DFT results

Mo₃TaCN₃ (#156)
functional: PET-OMat-S (machine-learned potential)
formation energy: -0.51 eV/atom

RuNiSi4 (P4/mmm), (101) surface, 12.7 Å film
functional: DFT (PBE)
work function: 5.05 eV

Si2CGe (Pmn21)
functional: DFT (PBE)
lattice constant a: 3.442 Å
lattice constant b: 7.190 Å
lattice constant c: 4.916 Å
density: 3.844 g/cm³
mean distance to the nearest neighbour: 2.031 Å
shortest distance between two atoms: 1.923 Å

ordered Zn₀.₂₅Cd₀.₇₅Se (#215)
functional: HSE06 hybrid DFT
calculated band gap: 1.88 eV

cubic Rh2Bi (Fm-3m), substitutional Al impurity at the Bi site, 1 out of 8
functional: DFT (PBEsol)
density of states within about 0.4 eV of the Fermi level: 0.698 states/eV per atom

BN (#187), neutral V(N) (site 1 of 2), -3% biaxial strain in the (0001) plane, 36-atom supercell
functional: rev-vdW-DF2
calculated widest gap near the Fermi level: 2.109 eV
calculated gap between filled and empty levels: 0.000 eV
experimental value: undoped BN (P-6m2): optical gap 6.04 eV (deep-UV cryogenic micro-photoluminescence of the exciton)

Sn₂Ir (#225)
functional: DFT (PBE)
density of states within about 0.4 eV of the Fermi level: 0.412 states/eV per atom

beta-MoSi₂, (0001) slab, 10.9 Å slab
functional: DFT-LDA
surface energy: 2.35 J/m2

Bi₂Tl (#191), (112̄0) slab, 14.4 Å slab
functional: DFT (PBEsol)
remark: doubtful
density of states within about 0.2 eV of the Fermi level: 0.439 states/eV per atom

beta-V₂O₅ (#11), free-standing 2D crystal, 1-layer
functional: PET-MAD-S 1.6+D3(BJ) (machine-learned potential)
cleavage energy: 0.35 J/m2

CoMn (#221), (110) slab, 4.0 Å slab
functional: optB86b-vdW
net magnetic moment: 1.89 μB/atom

MoTi₃N₂ (#44)
functional: DFT (PBEsol)
density of states within about 0.2 eV of the Fermi level: 0.700 states/eV per atom